Computed values

Sr2FeO3Br [P4/nmm] was studied in r2SCAN+D3(BJ), where its V/N equals 16.8 Å3/atom. Experiment gives it a volume of 16.72 Å³/atom (diffraction). Within DFT-PBEsol, Sr2MgBi2 [Cmc2_1] is found to have a V/N of 34.6 Å3/atom. Within DFT (r2SCAN), RbAuTe [P6_3/mmc] is found to have a V/N of 33.9 Å3/atom. As measured, it has a volume of 32.81 Å³/atom (diffraction). AuO [I4_1/a] was studied in DFT (r2SCAN), where its V/N equals 14.3 Å3/atom. Y4SnTe4 [C2/m] was studied in DFT (r2SCAN), where its V/N equals 33.2 Å3/atom. VRuGa [I4mm] was studied in PET-OMat-S (machine-learned potential), where its V/N equals 13.8 Å3/atom. Within DFT (r2SCAN), La3Tl4Sn2 [C2/m] is found to have a V/N of 30.7 Å3/atom. NbCrGaC [P6_3mc] was studied in SevenNet-l3i5 (machine-learned potential), where its V/N equals 13.2 Å3/atom. chalcopyrite MgSiP2 [I-42d] was studied in DFT (LDA), where its V/N equals 20.3 Å3/atom. When it is measured, the volume is 20.65 Å³/atom (diffraction). Within DFT-PBEsol, ScTi2Ni3 [P4/mmm] is found to have a V/N of 13.9 Å3/atom. Pd6SiSb2 [P-62m] was studied in DFT (r2SCAN), where its V/N equals 16.5 Å3/atom. TiNbTe [P4/nmm] was studied in r2SCAN+D3(BJ), where its V/N equals 21.0 Å3/atom.